Q: What does LDA give for lanthanum yttrium oxide (LaYO$_3$) [No. 187] ((0001) biaxial strain, ε = -0.8%)?
A: The volume per atom is 19.5 Å³/atom.

Task: estimate the PET-OMat-S (machine-learned potential) result for the Pt-Ag-Cu compound Pt$_2$AgCu$_3$ [No. 123].
Answer: volume per atom 14.1 Å³/atom

Q: What does PBEsol give for tantalum ruthenium silicide (TaRuSi) [No. 62]?
A: The volume per atom is 14.5 Å³/atom.

Q: What does PBEsol give for Hf$_2$B$_3$C [No. 44] (uniaxial strain ε = -2% along [010])?
A: The volume per atom is 9.3 Å³/atom.

Task: estimate the HSE06+D3 result for silver tantalum iodide (AgTaI$_6$) [No. 12].
Answer: volume per atom 38.9 Å³/atom

Task: estimate the PBE+U result for lanthanum vanadium copper oxide (LaV$_4$Cu$_3$O$_{12}$) [No. 12].
Answer: volume per atom 10.5 Å³/atom

Q: What does r2SCAN give for Ba3In2O6 [I4/mmm]?
A: The volume per atom is 17.4 Å³/atom.
Experiment gives it a volume of 17.33 Å³/atom (diffraction).

Q: What does rev-vdW-DF2 give for CrFI2 [Immm]?
A: The volume per atom is 25.7 Å³/atom.

Task: estimate the MACE-MPA-0 (machine-learned potential) result for palladium bismuth telluride (Pd$_2$BiTe) [No. 187].
Answer: volume per atom 22.7 Å³/atom

Task: estimate the PBEsol result for the Y-Ni-Mn compound YNiMn [No. 51].
Answer: volume per atom 16.9 Å³/atom

Task: estimate the r2SCAN result for SnSeO5 [C2/c] (at 3 GPa).
Answer: volume per atom 13.7 Å³/atom

Q: What does PET-OMat-S (machine-learned potential) give for the Ag-Ni-In compound Ag$_4$NiIn$_3$ [No. 10] ((100) biaxial strain, ε = +2%)?
A: The volume per atom is 19.5 Å³/atom.

Task: estimate the PET-OMat-S (machine-learned potential) result for Hg6S4SeTe [Cm].
Answer: volume per atom 29.2 Å³/atom

Task: estimate the r2SCAN+SOC result for In$_3$AlNAs$_3$ [No. 156] ((0001) biaxial strain, ε = +2.4%).
Answer: volume per atom 24.4 Å³/atom

Q: What does PBEsol give for lithium calcium silver arsenide (Li$_2$CaAg$_2$As$_2$) [No. 166] (uniaxial strain ε = +0.75% along [0001])?
A: The volume per atom is 18.3 Å³/atom.

Q: What does PBEsol give for the Sc-Pd-Zn-Ga compound ScPd$_4$ZnGa$_2$ [No. 123] (ordered P4/mmm structure with 100% unlike-atom pairs)?
A: The volume per atom is 14.8 Å³/atom.

Q: What does vdW-DF-C09 give for the La-Pd-Au-Sn compound LaPdAuSn$_2$ [No. 129] (uniaxial strain ε = +0.75% along [110])?
A: The volume per atom is 23.2 Å³/atom.

Q: What does r2SCAN give for the Y-Ru-Li compound YRu$_2$Li$_3$ [No. 191]?
A: The volume per atom is 16.3 Å³/atom.

Task: estimate the PBEsol result for BaSrCrSnO$_6$ [No. 216] ((001) biaxial strain, ε = +1.5%).
Answer: volume per atom 12.8 Å³/atom

Task: estimate the LDA result for lanthanum iron germanide (LaFe$_2$Ge) [No. 194].
Answer: volume per atom 17.8 Å³/atom

Q: What does r2SCAN give for barium aluminum zirconium oxide (BaAl$_2$ZrO$_6$) [No. 123] (pressurized to 10 GPa)?
A: The volume per atom is 10.0 Å³/atom.

Q: What does PBEsol give for the Sr-Ag compound Sr$_5$Ag [No. 123] ((100) biaxial strain, ε = +1%)?
A: The volume per atom is 44.1 Å³/atom.

Q: What does MACE-MPA-0+D3(BJ) (machine-learned potential) give for CS$_2$ [No. 136] (remark: doubtful: it relaxed to a cell whose proportions differ from the given one's by over 8%)?
A: The volume per atom is 27.9 Å³/atom.

Task: estimate the r2SCAN result for the Cr-Fe-Al compound CrFe$_5$Al$_2$ [No. 139] (uniaxial strain ε = -1.2% along [001]) (remark: doubtful: it relaxed to a cell whose proportions differ from the given one's by over 8%).
Answer: volume per atom 12.2 Å³/atom

Task: estimate the HSE06 result for Tl2Cu2ZrSe4 [C2/m] (-1% biaxial strain in the (001) plane).
Answer: volume per atom 23.6 Å³/atom

Task: estimate the r2SCAN result for Pb5S2Se2Te [C2/m] (-1.5% uniaxial strain along [010]).
Answer: volume per atom 29.1 Å³/atom

Task: estimate the PET-OMat-S (machine-learned potential) result for the Mn-Co-Pd compound Mn$_2$CoPd$_9$ [No. 123].
Answer: volume per atom 14.9 Å³/atom

Task: estimate the PET-OMat-S (machine-learned potential) result for PtPd$_3$Ge$_2$Si$_2$ [No. 99].
Answer: volume per atom 15.4 Å³/atom

Q: What does HSE06 give for cadmium mercury telluride (Cd$_3$HgTe$_4$) [No. 25]?
A: The volume per atom is 35.3 Å³/atom.

Task: estimate the SCAN result for TiSiC$_2$ [No. 186].
Answer: volume per atom 11.7 Å³/atom

Task: estimate the SCAN+rVV10 result for Sn$_2$STe [No. 166].
Answer: volume per atom 27.7 Å³/atom

Q: What does HSE06+D3 give for C$_{18}$H$_{10}$Cl$_2$O$_2$Se$_2$ [No. 14]?
A: The volume per atom is 11.8 Å³/atom.